Computed values

Q: What does r2SCAN give for Mg6CdIn (P-6m2, hexagonal)?
A: The average volume per atom is 21.7 Å³/atom.

Task: estimate the PET-OMAD-S (machine-learned potential) result for AgCd (Pm-3m, cubic).
Answer: average volume per atom 18.1 Å³/atom
When it is measured, the volume is 18.46 Å³/atom (diffraction).

Task: estimate the MACE-MPA-0 (machine-learned potential) result for L1₁-ordered PtCu (3 GPa).
Answer: average volume per atom 13.8 Å³/atom

Task: estimate the PET-OMat-S (machine-learned potential) result for ordered Ta0.5Nb0.5N (P-6m2, hexagonal) (superlattice period 2 + 2).
Answer: average volume per atom 11.0 Å³/atom

Task: estimate the PW91 result for Ti2AlN (P63/mmc) (at 10 GPa).
Answer: average volume per atom 12.6 Å³/atom

Task: estimate the SCAN result for antifluorite dimagnesium germanide.
Answer: average volume per atom 21.4 Å³/atom

Task: estimate the PET-OMat-S (machine-learned potential) result for Sc2InGaN4 (Cmmm, orthorhombic).
Answer: average volume per atom 11.6 Å³/atom

Q: What does PET-OMAD-S (machine-learned potential) give for hexagonal vanadium diboride (under uniaxial strain of +1.5% in the [11-20] direction)?
A: The average volume per atom is 7.7 Å³/atom.
In the lab, unstrained VB2 (P6/mmm) shows a volume of 7.93 Å³/atom (295 K, diffraction).

Task: estimate the r2SCAN result for rock-salt scandium(III) nitride.
Answer: average volume per atom 11.4 Å³/atom
Experiment gives ScN (Fm-3m) a volume of 10.94 Å³/atom (diffraction).

Task: estimate the LDA result for NaNCO (R3m) (+2.4% biaxial strain in the (0001) plane).
Answer: average volume per atom 13.5 Å³/atom
In the lab, unstrained NaNCO (R3m) shows a volume of 13.93 Å³/atom (diffraction).

Task: estimate the r2SCAN result for fcc gold.
Answer: average volume per atom 17.8 Å³/atom
In experiments on it, the volume is 16.96 Å³/atom (diffraction).

Task: estimate the MACE-MPA-0 (machine-learned potential) result for RuRhAgTi (F-43m).
Answer: average volume per atom 15.3 Å³/atom

Task: estimate the PBEsol result for stishovite (silicon(IV) oxide) (P42/mnm, tetragonal) (under uniaxial strain of +2% in the [110] direction).
Answer: average volume per atom 8.0 Å³/atom
In experiments on unstrained SiO2 (P42/mnm), the volume is 7.75 Å³/atom (diffraction).

Q: What does PBEsol+D3 give for K3AuO (Pm-3m) (-1.5% biaxial strain in the (001) plane)?
A: The average volume per atom is 26.4 Å³/atom.
In the lab, unstrained K3AuO (Pm-3m) shows a volume of 28.78 Å³/atom (diffraction).

Q: What does r2SCAN+D3(BJ) give for zinc-blende aluminum monophosphide ((110)-plane biaxial strain: +0.8%)?
A: The average volume per atom is 20.6 Å³/atom.

Q: What does r2SCAN give for epsilon-zirconium(II) hydride (I4/mmm, tetragonal) (under uniaxial strain of -3.6% in the [100] direction)?
A: The average volume per atom is 9.1 Å³/atom.
In the lab, unstrained ZrH2 (I4/mmm) shows a volume of 9.09 Å³/atom (diffraction).